First-principles data

formula  symmetry  system  method  remark  result  measured
CsRbMnH6  F-43m  -  PBE  -  theoretical VBM–CBM gap 2.7 eV  -
Ba$_3$Sn$_2$  P4$_3$2$_1$2  -  PBEsol  -  V/N 38 A^3/atom  -
lanthanum yttrium oxide  P-3m1  (0001) plane strained biaxially by +3.6%  LDA  -  V/N 14 A^3/atom  -
Fe$_4$WTeO$_{12}$  Cmmm  -  PBEsol  -  net magnetization 0.3 Bohr magnetons per atom  -
1T-titanium(IV) sulfide  -  (0001) biaxial strain, ε$_∥$ = +2%, ε$_⊥$ = 0  rev-vdW-DF2  -  strain energy per atom 6.424 meV atom⁻¹; mean in-plane stress σ$_∥$ (positive = tensile) 2.955 GPa  -
Bi$_3$Fe$_2$CoO$_9$  C2/m  -  PBE+U  -  enthalpy of formation -1.6 eV/atom  -
Sr$_3$Eu$_2$Rh$_{14}$B$_{10}$  Fmmm  -  PBE+U  -  enthalpy of formation -0.6 eV/atom  -
B2 cobalt aluminide  Pm-3m  -  LDA  -  density of states within about 0.2 eV of the Fermi energy 0.401 states/eV per atom; mean Fermi velocity ⟨v$_F$⟩ 3.387 10⁵ m/s; Voigt–Reuss–Hill shear modulus 123.3 GPa; E$_{VRH}$ 309.2 GPa; elastic stiffness constant C$_{11}$ 322.5 GPa; elastic stiffness constant C$_{12}$ 153.2 GPa  Young's modulus = 294 GPa (B2)
Y$_3$Sc$_2$InN$_6$  P3m1  (0001) plane strained biaxially by -0.5%  PBE  -  V/N 13 A^3/atom  -
ordered W$_{0.75}$Mo$_{0.25}$Te$_2$  P-6m2  (0001) plane strained biaxially by -3%  rev-vdW-DF2  -  V/N 24 A^3/atom  -
CuAuRe$_2$O$_8$  I-4  -  PW91  doubtful: it includes the strain energy of another functional's geometry  enthalpy of formation -1.1 eV/atom  -
HfZr$_2$C$_2$N  P3m1  -  PBE  -  density of states within about 0.2 eV of the Fermi energy 0.168 states/eV per atom  -
B$_2$NP  R3m  -  PBE  -  direction-averaged hole mass m$_h$ (harmonic mean) 0.303 mₑ  -
Co$_2$Pd$_3$Si$_{10}$  I4/mmm  (001) biaxial strain, ε$_∥$ = +1.6%, ε$_⊥$ = 0  PBEsol  -  density of states within about 0.4 eV of the Fermi energy 0.274 states/eV per atom; strain energy per atom 7.075 meV atom⁻¹; mean in-plane stress σ$_∥$ (positive = tensile) 4.737 GPa  -
Li$_2$Mg$_2$CS  P4mm  -  HSE06@PBE  -  theoretical smallest valence-to-conduction band gap at the same k-point 2.072 eV  -
gallium antimonide  -  +3% [111] uniaxial strain  PBEsol  -  V/N 29 A^3/atom  -
beta-quartz silicon dioxide  -  -  rigid-ion Morse (force field)  -  energy difference ΔE with respect to the I-4m2 phase -254.6 meV atom⁻¹  -
GeSi$_5$  Cmc2$_1$  -  HSE06@PBE  -  theoretical smallest valence-to-conduction band gap at the same k-point 1.065 eV  -
Y$_2$Sc$_4$InN$_7$  Cm  uniaxial ε_[100] = -2.25%, ε$_⊥$ = 0  LDA  -  average electron effective mass 0.34 mₑ  -
ZrWMo$_2$N$_4$  P2/m  -  PET-MAD-S 1.6 (machine-learned potential)  -  Voigt–Reuss–Hill shear modulus 173.9 GPa; E$_{VRH}$ 434.5 GPa; isotropic Poisson ratio (VRH) 0.249; aggregate compressional wave velocity V$_P$ 7.121 km/s; transverse sound velocity v$_t$ of the polycrystalline aggregate 4.116 km/s; Debye temperature from elastic wave velocities 619.8 K  -
alpha-calcium digermanide  -  -  MACE-MPA-0 (machine-learned potential)  -  V/N 24 A^3/atom  -
La$_2$Co$_3$  Cmce  -  PBEsol  -  V/N 18 A^3/atom  volume = 19.59 Å³/atom (diffraction)
Cd$_3$SeTe$_2$  Cm  -0.5% [001] uniaxial strain  PBEsol  -  V/N 32 A^3/atom  -
ordered CdSe$_{0.5}$Te$_{0.5}$  R3m  (0001) plane strained biaxially by +1.2%  PBE  -  lowest zone-centre optic mode frequency (negative when imaginary) 31.77 cm-1  -